Simulation summary

formula, symmetry, system, theory, volume per atom [A^3/atom], lab value
Co3PdGeSi3, R3, -, MACE-MPA-0 (machine-learned potential), 11.9, -
monoclinic SrLuAl4Ge4, P2/m, -, DFT (PBE), 21.8, -
ZrTi2PtSi4, Pm, -0.5% biaxial strain in the (001) plane, PET-OMat-S (machine-learned potential), 15.8, -
Cu2O, Pn-3m, +1.6% biaxial strain in the (001) plane, DFT (PBEsol), 12.8, unstrained Cu2O (Pn-3m): volume 12.96 Å³/atom (diffraction)
monoclinic AuCuSnBi, P2/m, +0.8% axial strain in the [010] direction, MACE-MPA-0 (machine-learned potential), 22.9, -
rhombohedral Y3Pd4, R-3, +3% axial strain in the [0001] direction, DFT (PBEsol), 20.1, -
orthorhombic Nb2S5, Pbam, -, DFT (r2SCAN), 27.0, -
monoclinic SnSi5C6, Cm, under biaxial strain of -1.2% in the (001) plane, DFT (r2SCAN), 11.0, -
tetragonal Ba2SbTaO6, P4/mmm, -, MACE-MPA-0 (machine-learned potential), 15.6, -
GaAlN2, P4/mmm, +0.8% biaxial strain in the (001) plane, DFT (PBEsol), 9.0, -
tetragonal SnPbSi2Ge4, I-4, -, DFT (PBEsol), 25.3, -
tetragonal WReO6, P4/mmm, +3% axial strain in the [001] direction, PET-OMAD-S (machine-learned potential), 13.8, -
In3Ga3AlSb7, R3m, -, DFT (PBE), 32.8, -
rhombohedral ordered PbSe0.5Te0.5, R-3m, under biaxial strain of -1% in the (0001) plane, GFN1-xTB (tight binding), 27.8, -
monoclinic MgVAsO6, Cm, at 1.5 gigapascals, DFT (PBEsol), 10.7, -
orthorhombic Cu2Se, Cmcm, -, SevenNet-l3i5 (machine-learned potential), 18.5, Cu2Se (F-43m): volume 16.60 Å³/atom (diffraction)